Calculated properties

- zinc-blende HgSe (F4̄3m), (111) biaxial strain, ε_∥ = +2.4%, ε_⊥ = 0: PBEsol+D3(BJ)-ATM (remark: without LO-TO splitting) highest Γ-point phonon frequency 120 cm⁻¹; vs lab value: unstrained HgSe (F-43m): highest zone-centre phonon 132 cm⁻¹ (far-infrared reflectivity)
- VSnSe₄ (P3̄m1): PBE+D3(BJ) a-axis length 3.649 Å, lattice parameter c 23.34 Å, density ρ 5.991 g/cm3, mean nearest-neighbour distance 2.611 Å
- InGa₂N₃ (Cm), +1% equibiaxial strain in (100): SevenNet-0 (machine-learned potential) volume 13.2 Å^3/atom
- Si₂CN₄ (Aea2), +1% equibiaxial strain in (001): GFN1-xTB (tight binding) volume 14.5 Å^3/atom
- InSe, two-dimensional structure, biaxially strained in plane by -1.5%: HSE06@PBE calculated E_g^dir 2.782 eV
- AlGa₂N₃ (Fmm2): r2SCAN+rVV10 calculated bandgap energy 1.57 eV; vs lab value: AlGa2N3 (alloy, P63mc): band gap 4.09 eV (film, photoluminescence peak)
- Th2Sn3Bi3 (R-3m), +3% uniaxial strain along [0001], other dimensions held: PBEsol strain energy 7.912 meV atom⁻¹, stress along the uniaxial loading direction (positive for tension) 2.958 GPa
- MnBi (P6₃/mmc), -0.75% equibiaxial strain in (112̄0): AM05 calculated bandgap energy 0.00 eV; vs lab value: unstrained MnBi (low-temperature phase, NiAs type, P63/mmc): band gap 0 eV (metallic, no gap)
- cassiterite (SnO₂): MACE-MPA-0 (machine-learned potential) C44 86.03 GPa, isotropic Poisson ratio (VRH) 0.290; vs lab value: C44 103.1 GPa (cassiterite (rutile structure), 298 K), Poisson's ratio 0.29 (single crystal, Voigt-Reuss-Hill average of ultrasonic elastic constants)
- Li₄Au₂GaPb (R3m): MACE-MPA-0 (machine-learned potential) Voigt–Reuss–Hill shear modulus 20.54 GPa, E_Hill 54.02 GPa, C11 96.50 GPa, C12 32.36 GPa, C13 27.13 GPa, C33 75.10 GPa
- ordered Sn₀.₁₂₅Si₀.₈₇₅ (P3m1), +1% equibiaxial strain in (0001): r2SCAN (remark: doubtful: the gap is so narrow that the bands may be crossed or inverted) calculated E_g^dir 0.400 eV
- K (Im-3m): LDA (VWN) (remark: doubtful: the k-mesh, or the interpolation on it, may be too coarse) electronic density of states near the Fermi level (within about 0.2 eV) 0.740 states/eV per atom, avg. Fermi velocity v_F 8.288 10⁵ m/s
- ordered VS₀.₅Se₁.₅ (P3m1): PBE+D3(BJ) volume 18.6 Å^3/atom
- W₃AlC₂ (P6₃/mmc), +3.38% [112̄0]/[0001] shear strain: PBEsol mean nearest-neighbour distance 2.213 Å, minimum distance from C to its nearest neighbors 2.093 Å, d_max from C to its first coordination shell 2.185 Å
- PtNi₃SiGe₃ (Pm): PBE elastic Debye temperature θ_D 356.2 K
- RuNi₃Si₈ (Cmmm): MACE-MPA-0 (machine-learned potential) volume 13.9 Å^3/atom
- Ti2NbAlC2 (P3m1), at 12 GPa: SevenNet-0 (machine-learned potential) volume 12.3 Å^3/atom
- InGaPAs (R3m), -1% equibiaxial strain in (0001): HSE06 calculated bandgap energy 0.76 eV
- Zn₃SSe₂ (P3m1), +1% strain along [11̄00], no Poisson relaxation: PBE+D3(BJ) calculated bandgap energy 1.39 eV
- LiAgClBr (P4/mmm), +2.4% biaxial strain in the (100) plane, other dimensions held: PBE+D3 (remark: without LO-TO splitting) highest Γ-point phonon frequency 140 cm⁻¹
- ZrTiVN₃ (P3m1): PET-OMat-S (machine-learned potential) (remark: without LO-TO splitting) highest Γ-point phonon frequency 562 cm⁻¹
- Ti₂TaPd₃Si₃ (Amm2), +3% [010]/[100] shear strain: PBEsol electronic density of states near the Fermi level (within about 0.2 eV) 0.482 states/eV per atom, strain energy 5.188 meV atom⁻¹, σ_shear 3.774 GPa
- L21 Co₂VSi: r2SCAN electronic density of states near the Fermi level (within about 0.2 eV) 0.618 states/eV per atom, avg. Fermi velocity v_F 2.518 10⁵ m/s, spin polarisation near the Fermi level 99.72 %, maximum local spin moment 1.201 μB
- rock-salt HfC (Fm-3m), +0.5% biaxial strain in the (110) plane: WC electronic density of states near the Fermi level (within about 0.2 eV) 0.145 states/eV per atom
- NiSnBi₂O₈ (C2/m): rSCAN (remark: doubtful: a missing or small moment may come from starting with too little spin, or none) electronic density of states near the Fermi level (within about 0.4 eV) 0.394 states/eV per atom
- SnZrF₆, two-dimensional structure, biaxially strained in plane by -1%: HSE06@PBE calculated E_g^dir 6.431 eV
- NaO (Pm3̄m): PBE volume 11.7 Å^3/atom; vs lab value: NaO (P-62m): volume 12.48 Å³/atom (diffraction)
- Ti₆CN₅ (P2/m), +2.4% equibiaxial strain in (001): r2SCAN electronic density of states near the Fermi level (within about 0.4 eV) 0.385 states/eV per atom
- ScTaO₄ (P4̄m2), in the YTaO₄ lattice: PBEsol (remark: doubtful) m_e* 0.66 m₀
- ZrTaMoSi6 (P2): PBEsol E_form -0.58 eV/atom
- TaOs₂Al (Fm3̄m): MACE-MPA-0 (machine-learned potential) E_form -0.57 eV/atom
- LaCuNCl (R3m), at 3 gigapascals: PBE lowest Γ-point phonon frequency excluding acoustic modes (imaginary reported as negative) 97.27 cm⁻¹, orientationally averaged electronic relative permittivity ε_r,∞ 5.417